With r²SCAN, we obtain for the (001) surface plane of W4ZrY7N16 [#2] a surface energy per unit area of 1.49 J/m².
Calculations on W2Se3S [R3m] (temperature: 300) with r2SCAN+rVV10 yield an average lattice thermal conductivity κL at room temperature without isotope scattering (Boltzmann transport equation, r2SCAN) of 56.84 W/m-K, a four-phonon contribution to the total scattering rate of heat-carrying phonons at room temperature (BTE, r2SCAN) of 2.9 % and a r2SCAN BTE mean free path Λ50 at 50% thermal conductivity accumulation at room temperature of 216.3 nm.
With r2SCAN+U, we obtain for Cr3Fe5Bi8O24 [#1] a density of 8.40 g/cm^3 and a decomposition energy ΔEd (compound minus competing phases) of 16 meV/atom.
Calculations on ZnMgSrSb2 [#156] with r²SCAN yield a density of 4.86 g/cm^3, a decomposition energy ΔEd (compound minus competing phases) of 7 meV/atom and a cohesive energy Ec of 2.78 eV atom⁻¹.
Calculations on Ru3Ir [P63/mmc] with r²SCAN yield a density of 15.06 g/cm^3, a decomposition energy ΔEd (compound minus competing phases) of -10 meV/atom, a cohesive energy Ec of 6.56 eV atom⁻¹ and a DOS at EF of 0.74 per eV per atom.
With r2SCAN+U, we obtain for scheelite-type barium tungsten oxide a magnetization M of 0.00 Bohr magnetons per atom.
With r²SCAN, we obtain for NiGeTe [#198] a volume of 18.6 Å³ per atom.
Calculations on Ti2Sc4C5 [#12] with r²SCAN yield a G-modulus of 104 GPa and a modulus of elasticity in tension of 253 GPa.
With r²SCAN, we obtain for ScCaB4 [#191] a volume of 11.1 Å³ per atom.
Calculations on (NH4)2K10NaZn6RhF28 [P1] with r2SCAN+rVV10 yield a ΔEf of -2.42 eV atom⁻¹.
Calculations on silicon(IV) oxide [#167] with a learned potential, harmonic, on a structure that the potential relaxed and DFT didn't yield a MLIP-predicted lowest ω_opt(Γ) (< 0 if imaginary) of 84 cm⁻¹, a MLIP highest zone-center phonon frequency without the non-analytical correction of 1238 cm⁻¹, a MLIP-predicted frequency of the softest cell-doubling mode (negative for an unstable mode) of 80 cm⁻¹, a largest imaginary phonon frequency from a machine-learning potential (given as negative, 0 if none) of 0 cm⁻¹, a highest phonon wavenumber calculated with a machine-learning force field of 1286 cm⁻¹ and an average vibrational frequency calculated with a machine-learned force field of 577 cm⁻¹. In the lab, SiO2 (P42/mnm) shows a highest zone-centre phonon of 966.2 cm⁻¹ (Raman).
Calculations on the (21-31) surface plane of In2HgTe4 [#146] with r2SCAN+rVV10 yield a surface energy per unit area of 0.42 J/m².
With r²SCAN, we obtain for the (013) surface plane of Ag5Sc6 [#71] a work function φ of 3.15 eV.
With r2SCAN+U, we obtain for delafossite copper scandium oxide [#166] (temperature: 300) a four-phonon contribution to the total scattering rate of heat-carrying phonons at room temperature (BTE, r2SCAN+U) of 17.1 % and a Λ50 (r2SCAN+U phonon BTE, 300 K) of 77.5 nm.
With r²SCAN, we obtain for the (1-10) surface plane of Cu2ZrHf [#1] a surface energy per unit area of 1.98 J/m².
Calculations on AgYTe2 [#156] with DD-RSH-CAM with spin-orbit coupling yield a calculated band gap Eg of 1.59 eV.